DFT results

When Li$_{2}$MgSnSe$_{4}$ in Pc, monoclinic is calculated with mBJ, the calculated difference between the lowest direct gap and the fundamental band gap in mBJ is 0.00 eV.
We ran r²SCAN on As2P2Te in P212121 (no spin) and found that its density is 3.92 g/cm3 and its cohesive energy (E$_{coh}$) is 2.86 eV per atom.
We ran r²SCAN on MnFe3Al2 in C2/m and found that its maximum magnetic moment on an individual atom is 3.09 Bohr magnetons, its saturation magnetization is 1.56 T, its absolute value of the spin polarization at E$_{F}$ is 43 % and its lowest energy among non-FM spin configurations, referenced to FM is 38 meV per magnetic atom.
When NbV2N in C2221 is calculated with PBEsol, the density is 7.09 g/cm3 and the density of states at the Fermi level is 0.60 per eV per atom.
We ran r2SCAN+rVV10 on Ge$_{2}$RuI$_{6}$ in C2/m, monoclinic and found that its V/N is 34 Å³/atom.
When Ta$_{3}$W$_{5}$C$_{7}$ in P4/mmm, tetragonal is calculated with r²SCAN, the V/N is 11 Å³/atom.
We ran r²SCAN on Y5Pd4 in C2/c and found that its ΔE$_{f}$ is -0.8 eV per atom.
When Ca3AlAs3 in Pnma is calculated with r2SCAN+rVV10, the ΔE$_{f}$ is -1.3 eV per atom.
When BiCdO2Cl in P4mm is calculated with HSE06+D3, the V/N is 20 Å³/atom. As measured, BiCdO2Cl (P21/m) has a volume of 18.65 Å³/atom (293 K, diffraction).
We ran r2SCAN+rVV10 on cubic sodium tetraselenophosphate and found that its V/N is 24 Å³/atom.
When VBeGe in P6$_{3}$/mmc, hexagonal is calculated with r²SCAN, the V/N is 12 Å³/atom.
We ran a learned potential, which relaxed it where DFT didn't on NaO$_{3}$H$_{5}$ in Cm, monoclinic and found that its average atomic volume at the MLIP-relaxed geometry is 9.44 Å³/atom, its ML-potential formation energy at its own relaxed geometry is -1.256 eV per atom and its MLIP E$_{hull}$ (MLIP-relaxed structure) is 18 meV atom⁻¹.
When NaPb$_{2}$FeO$_{6}$ in Pm, monoclinic is calculated with r2SCAN+U, the ΔE$_{f}$ is -1.3 eV per atom.
When PbF$_{3}$ in P4$_{2}$/mcm, tetragonal is calculated with r²SCAN, the V/N is 16 Å³/atom.
When Ca$_{2}$C$_{3}$ in Fdd2, orthorhombic is calculated with HSE06, the calculated minimum direct band gap is 2.08 eV.
We ran r2SCAN+rVV10 on sodium bismuth disulfide (NaBiS$_{2}$) in C2/c, monoclinic and found that its density is 5.25 g/cm3, its signed distance to the hull of all other phases (positive above) is 20 meV atom⁻¹ and its cohesive energy (E$_{coh}$) is 3.33 eV per atom.
We ran r²SCAN on Hf$_{6}$NiSi$_{3}$ in Amm2, orthorhombic and found that its net spin moment is 0.0 μ_B/atom.
We ran r²SCAN on Na$_{3}$Ru$_{2}$P$_{2}$ in I4/mmm, tetragonal and found that its ΔE$_{f}$ is -0.5 eV per atom.
When TiMoCN in R3m is calculated with r²SCAN, the calculated bandgap energy is 0.0 eV.
When MnPdGa$_{4}$ in P4$_{2}$/mmc, tetragonal is calculated with r²SCAN, the maximum magnetic moment on an individual atom is 2.67 Bohr magnetons, the saturation magnetization is 0.00 T, the absolute value of the spin polarization at E$_{F}$ is 0.0 % and the lowest energy among non-FM spin configurations, referenced to FM is -207 meV per magnetic atom.
We ran r²SCAN on Na$_{2}$Zn$_{2}$O$_{3}$ in P2$_{1}$/c, monoclinic and found that its density is 4.20 g/cm3, its signed distance to the hull of all other phases (positive above) is 6 meV atom⁻¹ and its cohesive energy (E$_{coh}$) is 3.52 eV per atom.
We ran r2SCAN+rVV10 on Hf$_{5}$Sn$_{2}$Se$_{12}$ in C2/m, monoclinic and found that its net spin moment is 0.0 μ_B/atom.
We ran r²SCAN on VNiH$_{3}$ in Cmcm, orthorhombic and found that its maximum magnetic moment on an individual atom is 1.29 Bohr magnetons, its saturation magnetization is 0.00 T, its absolute value of the spin polarization at E$_{F}$ is 0.0 % and its lowest energy among non-FM spin configurations, referenced to FM is -150 meV per magnetic atom.
When SrCuFe$_{2}$O$_{5}$ in Cmcm, orthorhombic is calculated with r2SCAN+U, the net spin moment is 0.0 μ_B/atom.
We ran r²SCAN on Sc2Ti2PtB5 in Cmcm (remark: the magnetic order is undecided) and found that its net spin moment is 0.1 μ_B/atom.
We ran PBE on CrF2 in P4/nbm and found that its net spin moment is 0.0 μ_B/atom.
When LuRhH3 in P4/nmm is calculated with r²SCAN, the ΔE$_{f}$ is -0.6 eV per atom.
When aluminium orthophosphate (AlPO$_{4}$) in I$\bar{4}$, tetragonal (temperature: 1200) is calculated with PET-MAD, by classical dynamics at 300 K, the linear thermal expansion coefficient at 300 K from molecular dynamics with a universal interatomic potential is 11.6 ppm/K.
We ran r2SCAN+U on FeOs$_{2}$O$_{6}$ in P4$_{2}$/mnm, tetragonal and found that its bulk modulus is 248 GPa.
We ran HSE06 on CsCa4Bi3 in P4/mmm and found that its calculated minimum direct band gap is 0.93 eV.
When Ti4NiSb4 in C2/m is calculated with r²SCAN, the density is 6.75 g/cm3, the cohesive energy (E$_{coh}$) is 4.26 eV per atom and the density of states at the Fermi level is 0.62 per eV per atom.
When Ga4AlAs5 in I-4 is calculated with r²SCAN, the density is 4.96 g/cm3, the signed distance to the hull of all other phases (positive above) is 2 meV atom⁻¹ and the cohesive energy (E$_{coh}$) is 3.42 eV per atom.